First-principles data

We ran PBE+D3 on BaFeSi4O10 (space group P4/ncc) (remark: D3 may have made this false) and found that its rigidity modulus μ of the isotropic aggregate is 25.6 GPa, its E_iso is 69.7 GPa, its polycrystalline Poisson's ratio ν is 0.361, its second-order elastic constant C11 is 142 GPa, its second-order elastic constant C12 is 92.0 GPa and its second-order elastic constant C13 is 58.1 GPa. We ran DFT (r2SCAN) on NbAu₂ (space group P6/mmm, #191) and found that its unit cell dimension a is 4.662 angstrom and its c-axis lattice parameter is 2.743 angstrom. In the lab, it shows a = 4.63, c = 2.73 Å (diffraction). We ran LAK on Zn₂MoO₄(SeO₃) (space group P2₁, #4) and found that its ΔHf is -1.73 eV/atom. We ran CAM-B3LYP on RuIn₃ (space group P4₂/mnm, #136) (structure from r2SCAN relaxation) and found that its theoretical smallest direct gap is 3.21 eV. When NbPt3 (space group P21/m) is calculated with LAK, the ΔHf is -0.69 eV/atom. We ran r2SCAN+rVV10 on monazite-type SrSeO₄ and found that its energy of cohesion is 4.59 eV/atom. When baryte (BaSO₄) is calculated with r2SCAN+D3, the theoretical electronic band gap is 7.11 eV. We ran OFR2 on rock salt TiC and found that its B0 is 264 GPa. Measurements on it find a bulk modulus of 242 GPa (NaCl structure, from elastic constants).